Calculated properties

Crystal; Symmetry; System; Functional; Remark; Result; expt.
Sn3SeTe2; C2/c; -2.4% biaxial strain in the (001) plane, other dimensions held; DFT-r2SCAN; -; "mean NN distance 3.024 Å; d_min(Sn–first shell) 2.985 Å; longest center-to-vertex distance in the Sn coordination polyhedron 3.175 Å"; -
AuAl; P21/m; -; r2SCAN+rVV10; -; D(E) averaged from about 0.2 eV below to about 0.2 eV above EF 0.217 states/eV per atom; -
LaRuVSi2; I-4m2; -; DFT-r2SCAN; -; "transverse sound velocity vt of the polycrystalline aggregate 2.851 km s⁻¹; Debye temperature from elastic wave velocities 361.4 K"; -
Mg2SiS4; P-3m1; -1% uniaxial strain along [11-20]; DFT-PBEsol; -; volume 20 Å³/atom; -
PbBiTe3; P21/m; -; r2SCAN+rVV10; -; "volumetric mass density 7.702 g/cc; mean NN distance 3.111 Å; lattice parameter along the a axis 7.730 Å; cell length b 4.460 Å; lattice constant c 10.59 Å; conventional unit cell angle β 109.3 °"; -
GaBi4Se7; P-3m1; -; PET-MAD-S 1.6 (machine-learned potential); doubtful: it includes the strain energy of another functional's geometry; ΔEf -0.4 eV per atom; -
FeRuPt4Ni4; P4mm; +0.75% biaxial strain in the (110) plane; DFT-HSE06; doubtful; volume 13 Å³/atom; -
nickel trialuminide; Pmmm; -; DFT-PBEsol; -; volume 14 Å³/atom; -
Ca2CrSbO6; C2/m; parallel spins; WC; -; maximum site-projected spin moment 2.602 μB; Ca2CrSbO6 (P21/c): ordered moment = 2.6 μB (for Cr, low-temperature neutron powder diffraction)
In6Se5S; P3m1; -; HLE17; -; computed Eg 0.9 eV; -
C7H5As; Pc; -; HSE06+D3; -; me* 2.02 m₀; -
Y2Co4In3; P-3m1; -; AM05; -; "D(E) averaged from about 0.2 eV below to about 0.2 eV above EF 0.490 states/eV per atom; spin polarization around the Fermi energy 28.61 %; maximum site-projected spin moment 1.129 μB"; -
Y3Rh2Pt; P4/mmm; at the lattice parameters of Sc3Rh2Pt; DFT-PBEsol; -; bulk modulus K 238 GPa; -
wurtzite magnesium telluride; -; -3% [11-20] uniaxial strain; DFT-HSE06; -; "computed Eg (direct) 3.205 eV; directionally averaged hole effective mass (harmonic mean) 0.513 m₀; E_strain 3.704 meV atom⁻¹; axial stress under uniaxial loading (tensile positive) -1.178 GPa"; unstrained MgTe (β, wurtzite, P63mc): band gap = 3.49 eV (direct)
Ga4N3P; R3m; at a pressure of 8 GPa; DFT-PBEsol; -; volume 13 Å³/atom; -
Cd2Al2Te5; P-3m1; -; optB88-vdW; doubtful: the gap is so narrow that the bands may be crossed or inverted; computed Eg 0.0 eV; -
SrY2S4; P2/m; -; DFT-PBEsol; -; ΔEf -2.2 eV per atom; -
B2 CoFe; -; +0.8% [001] uniaxial strain; DFT-r2SCAN; -; "D(E) averaged from about 0.2 eV below to about 0.2 eV above EF 0.339 states/eV per atom; average Fermi velocity 6.695 10⁵ m/s; spin polarization around the Fermi energy -24.33 %; maximum site-projected spin moment 3.099 μB; orbital magnetic moment μL of the most magnetic species 0.045 μB; E_strain 0.431 meV atom⁻¹"; unstrained CoFe (Pm-3m): ordered moment = 2.9 μB (for Fe)
Rb2AuCuTe2; C2/m; -; DFT-HSE06; -; computed Eg 2.3 eV; -
CaPbHgO2Cl2; Cm; -; DFT-HSE06; -; Debye temperature from elastic wave velocities 199.9 K; -
CoPt2Pd; P4/mmm; at the lattice parameters of CoPt2Ni; DFT-PBEsol; -; "mean NN distance 2.560 Å; mean distance between the palladium site and the 12 closest atoms 2.693 Å"; -
W4IrPt3; Fmm2; -0.8% [010] uniaxial strain; PET-OMat-S (machine-learned potential); -; "E_strain 1.508 meV atom⁻¹; axial stress under uniaxial loading (tensile positive) -3.964 GPa"; -
octafluoronaphthalene (C10F8); -; +2.4% [010] uniaxial strain; rVV10; -; "longest center-to-vertex distance in the C coordination polyhedron 1.446 Å; mean transverse strain ε_trans -1.058 %"; -
HfScIr2; P42/mmc; -; MACE-MPA-0 (machine-learned potential); -; volume 17 Å³/atom; -
AgCd2AlSe4; Amm2; -; PET-MAD-S 1.6 (machine-learned potential); -; volume 27 Å³/atom; -
VAu2Ag6; C2/m; -; MACE-MPA-0 (machine-learned potential); not the ground state; "G_Hill 27.74 GPa; aggregate Young's modulus Y (VRH) 75.49 GPa; Poisson's ratio (Hill) 0.361; isotropic aggregate VP 3.346 km s⁻¹; transverse sound velocity vt of the polycrystalline aggregate 1.562 km s⁻¹; Debye temperature from elastic wave velocities 200.8 K"; -
Al2Se3; C2/c; -; PBE0; -; computed Eg (direct) 1.988 eV; Al2Se3 (wurtzite, P63mc): band gap = 3.1 eV (298 K)
wurtzite aluminum arsenide; -; +2% [0001] uniaxial strain; GW (G₀W₀@PBE); -; computed Eg 2.2 eV; unstrained AlAs (zinc blende, F-43m): band gap = 2.15 eV (300 K, indirect)
Ni5SnP; P4/mmm; -; OFR2; -; D(E) averaged from about 0.2 eV below to about 0.2 eV above EF 0.589 states/eV per atom; -
C3H7NO2Se; P212121; -; MACE-MPA-0+D3(BJ) (machine-learned potential); -; "G_Hill 11.10 GPa; aggregate Young's modulus Y (VRH) 28.92 GPa; Poisson's ratio (Hill) 0.303"; -
TiCrPd4; C2/m; -; DFT-r2SCAN; "not the ground state; doubtful"; softest optical mode frequency at q = 0 (negative if unstable) 80.12 cm^-1; -
Hg4ZnSeTe4; R3m; -; Stillinger-Weber (force field); -; volume 31 Å³/atom; -